Calculations on BiThO3(IO3) in Pca2_1, no. 29 with HSE06 yield a calculated band-gap energy of 3.57 eV.
With HSE06, we obtain for CuC6N4H8 in Fdd2, no. 43 a calculated band-gap energy of 4.20 eV.
Calculations on Ag2HgGeF8 in P2/m, no. 10 with HSE06 yield a calculated band-gap energy of 2.84 eV.
Calculations on RbAuCl3 in C2/m, no. 12 with r2SCAN+rVV10 yield a calculated band-gap energy of 0.45 eV.
Calculations on CsBrF in I4/mmm, no. 139 with GW (G0W0@r2SCAN) yield a calculated band-gap energy of 5.54 eV.
Calculations on calciotantite (CaTa4O11) (start: r²SCAN) with GW (G0W0@r2SCAN) yield a calculated band-gap energy of 5.47 eV. Measurements on it find a band gap of 4.4 eV (powder).
With HSE06, we obtain for K2HfS2F2 in C2/m a calculated band-gap energy of 2.90 eV.
Calculations on TiNbB4 in P6/mmm with r2SCAN yield a calculated band-gap energy of 0.00 eV.
With r2SCAN+rVV10, we obtain for calcium thiocyanate (Ca(SCN)2) in C2/m, no. 12 a calculated band-gap energy of 3.43 eV.
Calculations on K6ZrTi2O9 in Cm, no. 8 with HSE06 yield a calculated band-gap energy of 5.32 eV.
Calculations on caesium hexafluorozirconate (Cs2ZrF6) in P-3m1, no. 164 with DD-r2SCANH with spin-orbit coupling yield a calculated band-gap energy of 12.55 eV.
With r2SCAN, we obtain for HgPbP2 in I-42d, no. 122 a calculated band-gap energy of 0.00 eV.